MgCd2SnO4 in Imm2 by mBEEF -> absorption edge at α = 10 μm⁻¹ 1.728 eV, power reflection coefficient at 589 nm 27.95 %, index of refraction at 589 nm 2.116, k (589 nm) 1.427, index of refraction at 193 nm 1.583, k (193 nm) 1.059
C$_{10}$H$_{6}$Br$_{6}$N$_{2}$O$_{2}$ in P-1 by GW (G0W0 from r2SCAN) -> calculated lowest direct bandgap 4.062 eV
Pb$_{2}$ZrO$_{6}$ in P-3m1, in the Ce$_{2}$ZrO$_{6}$ lattice by r2SCAN -> calculated lowest direct bandgap 0.688 eV
Zr$_{8}$FeCoZn$_{2}$ in I4/mmm by r2SCAN -> aggregate shear-wave velocity V$_{S}$ 2.668 km s⁻¹, Debye temperature from elastic constants 330.0 K
V$_{2}$MoTiN$_{4}$ in P-6m2 by RPA@r2SCAN -> E$_{form}$ -1.00 eV per atom
Fe$_{3}$Pd$_{8}$ in C2/m by r2SCAN -> near-Fermi-level density of states (DOS, window half-width ≈ 0.4 eV) 0.632 states/eV per atom, electron spin polarization in an energy window around E$_{F}$ -43.96 %, G$_{VRH}$ 61.33 GPa, E$_{VRH}$ 165.5 GPa, maximum local spin moment 3.548 μB, ν (Hill average) 0.349
CrSi in P213, -1.5% biaxial strain in the (110) plane by PBEsol -> volume per atom 11.5 Å³/atom [measured: unstrained CrSi (P213): volume = 12.33 Å³/atom (diffraction)]
Al3N2As in Cmc21, +1.5% biaxial strain in the (001) plane by HSE06 -> maximum distance from N to its first-shell neighbors 1.979 Å, out-of-plane strain normal to (001) -0.909 %
ScB$_{6}$As$_{7}$ in R3 by PET-OMat-S (machine-learned potential) -> volume per atom 15.8 Å³/atom
NiPdIn2 in Pmm2, +1% biaxial strain in the (001) plane by optB86b-vdW -> calculated band gap 0.00 eV
LaY5As6 in C2/m, +2% biaxial strain in the (010) plane by r2SCAN -> near-Fermi-level density of states (DOS, window half-width ≈ 0.4 eV) 0.082 states/eV per atom, energy relative to the unstrained structure 10.10 meV per atom, mean in-plane stress σ$_{∥}$ (positive = tensile) 3.114 GPa
titanium mononitride (TiN) in I4/mmm by MACE-MPA-0 (machine-learned potential) -> volume per atom 9.5 Å³/atom [measured: TiN (Fm-3m): volume = 9.49 Å³/atom (diffraction)]
ZrSc$_{2}$Pt$_{3}$Hg$_{3}$ in Amm2, in the ZrSc$_{2}$Pt$_{3}$Zn$_{3}$ lattice by r2SCAN -> near-Fermi-level density of states (DOS, window half-width ≈ 0.2 eV) 0.653 states/eV per atom
HfPt$_{2}$ in I4/mmm by r2SCAN -> crystal density 18.40 g cm⁻³, average nearest-neighbor distance 2.781 Å, lattice parameter a 3.432 Å, length of lattice vector c 8.717 Å, avg. NN distance at the Pt site (10 neighbors) 2.852 Å
Ti5Mo in Amm2 by vdW-DF2 (remark: doubtful: it includes the strain energy of another functional's geometry) -> E$_{form}$ 0.02 eV per atom
caesium dichlorobromide (CsBrCl$_{2}$) in P6$_{3}$/mmc, +3% (0001) biaxial strain by r2SCAN -> volume per atom 52.0 Å³/atom
mercury(I) iodide (HgI) in I4/mmm by MACE-MPA-0+D3(BJ) (machine-learned potential) -> volume per atom 36.2 Å³/atom [measured: volume = 34.92 Å³/atom (150 K, diffraction)]
Hf$_{2}$SnS$_{4}$Se$_{2}$ in P3m1 by OFR2 -> average electron effective mass 0.49 m_e
SnPt$_{2}$Se$_{6}$ in C2/m by r2SCAN+D3(BJ) -> harmonic average of the effective mass of holes over crystal directions 0.478 m_e
SrAuO$_{2}$ in R-3m by HSE06 -> calculated band gap 0.00 eV
Sn2MnReO6 in Fm-3m by PBEsol (remark: doubtful) -> near-Fermi-level density of states (DOS, window half-width ≈ 0.2 eV) 0.376 states/eV per atom, electron spin polarization in an energy window around E$_{F}$ -12.27 %, maximum local spin moment 3.011 μB
MoRhNi$_{2}$ in P4/mmm by r2SCAN -> incompressibility 258 GPa
TiNbO$_{4}$ in C2/m by PBEsol -> near-Fermi-level density of states (DOS, window half-width ≈ 0.4 eV) 0.528 states/eV per atom
Pb$_{5}$CdS$_{3}$Te$_{3}$ in P3m1 by SevenNet-l3i5 (machine-learned potential) (remark: without LO-TO splitting) -> ω$_{max}$(Γ) 213 1/cm
SnSi$_{7}$C$_{2}$ in Cm by LAK (remark: doubtful: it includes the strain energy of another functional's geometry) -> E$_{form}$ 0.28 eV per atom
Mg2AlTaO6 in R3, on the lattice of Mg2ScTaO6 by HSEsol -> calculated lowest direct bandgap 5.976 eV
ZnIn$_{8}$ in I4/mmm, at 2 GPa by PBEsol -> volume per atom 23.2 Å³/atom
MgHg$_{2}$Be$_{2}$Te$_{5}$ in R3m, at 3 GPa by r2SCAN -> volume per atom 28.1 Å³/atom
Au$_{7}$Cu in Fmmm by r2SCAN -> volume per atom 16.9 Å³/atom
Ge$_{3}$Bi$_{6}$SbAs$_{2}$ in C2/m by PET-MAD-S 1.6 (machine-learned potential) -> volume per atom 27.8 Å³/atom
Cs$_{2}$ScAgCl$_{6}$ in Fm-3m by PBEsol -> calculated lowest direct bandgap 3.164 eV
Ta$_{8}$NbV$_{5}$ in Pm by r2SCAN -> calculated band gap 0.00 eV